DFT results

| crystal | space group | system | lab value | functional | remark | result |
|---|---|---|---|---|---|---|
| TiSiC2 | P6_3mc, hexagonal | - | - | r²SCAN | - | electron effective mass 0.70 m_e |
| Ti2Nb5 | C2/m | +1% biaxial strain in the (001) plane | - | PBE | - | lattice constant a 19.19 Å; lattice constant b 4.679 Å; lattice constant c 2.825 Å; density 7.375 g/cm³; mean distance to the nearest neighbour 2.820 Å; shortest distance from Nb to its first shell of neighbours 2.809 Å |
| Ge3C | P2/m | - | - | PBE+rVV10L | - | density of states within about 0.2 eV of the Fermi level 0.156 states/eV per atom |
| NiAs-type PdTe | - | - | band gap 0 eV (a metal, no gap) | LDA | - | computed band gap 0.00 eV |
| Y4FeGa6Ge6 | Im-3m, cubic | - | - | PBE | - | largest spin moment on one atom 0.000 μB |
| Mg3SeTe2 | Imm2 | - | - | CHGNet 0.3.0 (machine-learned potential) | without LO-TO splitting | highest zone-center phonon 238 cm-1 |
| IrMn | C2/m, monoclinic | +0.75% biaxial strain in the (001) plane | unstrained IrMn (P4/mmm): volume 13.53 Å³/atom (diffraction) | PBEsol | - | volume 13.2 Å³/atom |
| K2CaNI | P4/mmm, tetragonal | - | - | PBE | - | elastic constant C44 16.26 GPa |
| Sc4C3N | Pm-3m, cubic | - | - | LDA | - | density of states within about 0.2 eV of the Fermi level 0.570 states/eV per atom |
| Li3Ga | Fm-3m, cubic | - | - | PBE | - | bulk modulus 27 GPa |
| TiSn3Se8 | C2/m | +1% biaxial strain in the (100) plane | - | r2SCAN+D3(BJ) | - | energy relative to the unstrained cell 1.844 meV/atom; mean in-plane stress, positive in tension 1.177 GPa |
| FePtNi2 | P-6m2, hexagonal | +2.4% uniaxial strain along [1-100], other dimensions held | - | PBE | - | mean distance to the nearest neighbour 2.525 Å; shortest distance from Fe to its first shell of neighbours 2.488 Å; longest distance from Fe to its first shell of neighbours 2.683 Å |